Experiment gives unstrained LuVO4 (I41/amd) a band gap of 3.76 eV (optical absorption). Calculations on zircon-type LuVO₄ in I4₁/amd, No. 141 (+3% uniaxial strain along [001]) with HSEsol yield a theoretical min. direct gap of 4.250 eV.